orthoenstatite MgSiO3: theory against experiment

Density: calculated: DFT-PBEsol 3.189 g/cm³; DFT-r2SCAN 3.21 g/cm³ | measured: 3.209 g/cm³ (enstatite, 298 K, given as specific gravity); 3.198 g/cm³ (orthopyroxene); 3.2 g/cm³ (enstatite, orthorhombic)
Debye temperature: calculated: DFT-r2SCAN 748 K | measured: 731 K (enstatite, 298 K, from elastic constants, from room-temperature elastic moduli); 732 K (single crystal, from elastic constants, mean sound speed from measured single-crystal elastic constants)
Formation energy: calculated: DFT-r2SCAN -3.068 eV/atom | measured: -1548.9 kJ/mol, or -3.2107 eV/atom (formation enthalpy, enstatite, 298 K); -1549 kJ/mol, or -3.2109 eV/atom (formation enthalpy, enstatite, 298 K); -1547.8 kJ/mol, or -3.2084 eV/atom (formation enthalpy, enstatite, 298 K)
Band gap: calculated: SOGGA 4.67 eV; PBEsol+D3(BJ) 4.70 eV; DD-RSH-CAM 9.21 eV; rVV10 4.70 eV; DFT-HSE06 6.77 eV; DFT-r2SCAN 5.69 eV; DSH 8.79 eV; DFT-PBEsol 4.73 eV; HSE06 with spin-orbit coupling 6.76 eV | measured: 8.8 eV (enstatite, 300 K, normal-incidence specular reflectance)
Bulk modulus: calculated: DFT-r2SCAN 109 GPa | measured: 107.8 GPa (enstatite (orthorhombic pyroxene), single crystal, 298 K, adiabatic); 107.5 GPa (enstatite, 298 K, adiabatic, Voigt-Reuss-Hill average); 108 GPa (enstatite, 300 K); 107.6 GPa (Brillouin scattering)
Longitudinal speed of sound: calculated: DFT-r2SCAN 8.18 km/s | measured: 8.237 km/s (orthoenstatite, polycrystal, extrapolated to zero pressure from 20-40 kbar); 8.06 km/s (enstatite, 298 K, isotropic average from elastic moduli); 8.36 km/s (orthopyroxene, polycrystal)
Highest zone-center phonon (calculated without LO-TO splitting): calculated: DFT-PBEsol 1121 cm⁻¹; DFT-r2SCAN 1151 cm⁻¹ | measured: 1152 cm⁻¹ (60 K, polarised infrared reflectance)
Transverse speed of sound: calculated: DFT-r2SCAN 4.96 km/s | measured: 4.87 km/s (pyroxene (enstatite)); 4.85 km/s (enstatite, 298 K, isotropic average from elastic moduli); 4.99 km/s (orthopyroxene, polycrystal); 4.9 km/s (Brillouin scattering)
Static dielectric constant: calculated: DFT-r2SCAN 6.9; DFT-PBEsol 7.367 | measured: 8.23 (enstatite, natural mineral); 8 (enstatite, typical rounded value, at MHz to GHz)
Mean speed of sound: calculated: DFT-r2SCAN 5.48 km/s | measured: 5.376 km/s (measured elastic constants)